First-principles data

compound, symmetry, functional, V/N [Å^3/atom], expt.
monoclinic FeMo17N36, "Cm, No. 8", r2SCAN, 9, -
monoclinic SmAlGe2O7, "P21/c, No. 14", HSE06, 12, -
cubic La3HfO, "Pm-3m, No. 221", r2SCAN+rVV10, 26, -
triclinic Ca2MnNbO6, "P-1, No. 2", r2SCAN+U, 12, -
Lu3Ga5O12 garnet, -, HSE06, 11, -
orthorhombic TiTe5, "Cmcm, No. 63", r2SCAN+rVV10, 32, -
Th2ZnGa3, Fmmm, r2SCAN+rVV10, 22, -
monoclinic HfTa3N6, "P21/m, No. 11", r2SCAN, 10, -
orthorhombic Sr3Au4Al4, "Immm, No. 71", r2SCAN, 22, -
HfZr2N4, I-42d, r2SCAN, 11, -
ZrBi, Cmcm, r2SCAN+rVV10, 25, "volume 24.80 Å³/atom (293 K, diffraction)"
tetragonal Mg2VO4, "I4/mmm, No. 139", r2SCAN+U, 11, -